Computed values

[MACE-MPA-0 (machine-learned potential)] In6CdZn2Y3 in C2/m: bulk modulus = 55 GPa
[r2SCAN meta-GGA] CuCsSe in Cmcm, +2.4% uniaxial strain along [100]: static dielectric constant ε_0 = 7.2
[HSE06 hybrid DFT] scheelite-type CaMoO4 in I41/a, +3% biaxial strain in the (110) plane: theoretical E_g = 4.81 eV [lab value: unstrained CaMoO4 (I41/a): band gap 4.76 eV (single crystal, optical absorption edge)]
[HSE06 hybrid DFT] β-HgCu2I4 in I-42m, +1.5% uniaxial strain along [001]: strain averaged over the two transverse directions = -0.457 %
[MACE-MPA-0 (machine-learned potential)] Al3P2As in Cm (remark: without LO-TO splitting): highest phonon wavenumber at q = 0 (without LO–TO splitting) = 427 cm-1
[GGA-PBEsol] TaHf3O in Pm-3m (remark: without LO-TO splitting): highest phonon wavenumber at q = 0 (without LO–TO splitting) = 500 cm-1
[PET-OMat-S (machine-learned potential)] FeLaF6 in Fm-3m, -0.8% biaxial strain in the (110) plane (remark: without LO-TO splitting): highest phonon wavenumber at q = 0 (without LO–TO splitting) = 590 cm-1
[DFT-LDA] Ag2SiTe3 in P21/c: theoretical lowest direct bandgap = 0.682 eV
[GGA-PBEsol] tetragonal WO3 in P4/nmm, +1.5% shear strain between [001] and [110]: strain energy = 0.580 meV atom⁻¹, σ_shear = 0.892 GPa
[HSE06 hybrid DFT] La4Cu2O in I4/mmm: bulk modulus = 60 GPa
[DFT-LDA] GaHf2In3Pd6 in Cmmm (remark: doubtful: it includes the strain energy of another functional's geometry): E_form = -0.64 eV per atom
[PBEsol+SOC] tetragonal Fe2B in I4/mcm: total magnetic moment per atom = 1.23 μ_B/atom [lab value: saturation moment per atom 1.27 μB (CuAl2 type)]
[r2SCAN meta-GGA] Ge3Se4O2 in P1: static dielectric constant ε_0 = 10.4
[r2SCAN meta-GGA] Al2ZnAgSr in Imm2: E_form = -0.26 eV per atom
[HSE06 hybrid DFT] YLa2Ag in P4/mmm (remark: doubtful): ⟨v_F⟩ = 3.109 10⁵ m/s
[GGA-PBEsol] CdMg3As8 in C222 (remark: doubtful): static dielectric constant ε_0 = 16.7